{"formula": "trigonal Sb2Se3", "sg": "P-3m1, No. 164", "xc": "rev-vdW-DF2", "volume [Å3/atom]": 28.6, "measured": "Sb2Se3 (Pnma): volume 26.92 Å³/atom (diffraction)"}
{"formula": "chalcopyrite CuAlS2", "case": "biaxially strained by +1.5% in the (110) plane", "xc": "HISS", "volume [Å3/atom]": 18.9, "measured": "unstrained CuAlS2 (I-42d): volume 18.57 Å³/atom (diffraction)"}
{"formula": "monoclinic ZnPd2Si2", "sg": "C2/m, No. 12", "xc": "r2SCAN meta-GGA", "volume [Å3/atom]": 16.0}
{"formula": "CaPdAl6", "sg": "P4/mmm", "case": "-0.8% biaxial strain in the (001) plane", "xc": "HISS", "volume [Å3/atom]": 19.1}
{"formula": "tetragonal Ta4Ru3Al", "sg": "P4/mmm, No. 123", "xc": "HSE06 hybrid DFT", "volume [Å3/atom]": 16.1}
{"formula": "monoclinic CuHg2TlTe4", "sg": "Cm, No. 8", "xc": "HSE06 hybrid DFT", "volume [Å3/atom]": 33.4}
{"formula": "tetragonal Mg2ScCu", "sg": "P4mm, No. 99", "xc": "DFT-LDA", "volume [Å3/atom]": 18.4}
{"formula": "rhombohedral MgHfP2", "sg": "R-3m, No. 166", "xc": "HSE06 hybrid DFT", "volume [Å3/atom]": 18.7}
{"formula": "BaSrAu4O4", "sg": "I-4m2", "xc": "DFT (PBEsol)", "volume [Å3/atom]": 17.8}
{"formula": "Pb2HgSSe2", "sg": "P3m1", "xc": "HISS+SOC", "volume [Å3/atom]": 34.1}
{"formula": "Te2As2Se", "sg": "C2/m", "xc": "DFT-LDA", "volume [Å3/atom]": 25.5}
{"formula": "zinc blende TiN", "xc": "TPSS", "volume [Å3/atom]": 12.2, "measured": "TiN (Fm-3m): volume 9.51 Å³/atom (diffraction)"}
{"formula": "cubic ZrNbAl4", "sg": "F-43m, No. 216", "xc": "r²SCAN-L", "volume [Å3/atom]": 16.5}
{"formula": "tetragonal Ag2CdGeS4", "sg": "I-4, No. 82", "case": "biaxially strained by +1.5% in the (001) plane", "xc": "DFT (PBEsol)", "volume [Å3/atom]": 22.5}
{"formula": "trigonal CsLaHgBr6", "sg": "P312, No. 149", "case": "under an applied pressure of 1 GPa", "xc": "SevenNet-0 (machine-learned potential)", "volume [Å3/atom]": 40.6}
{"formula": "orthorhombic La2OSe2", "sg": "Ibam, No. 72", "xc": "MACE-MPA-0 (machine-learned potential)", "volume [Å3/atom]": 24.3}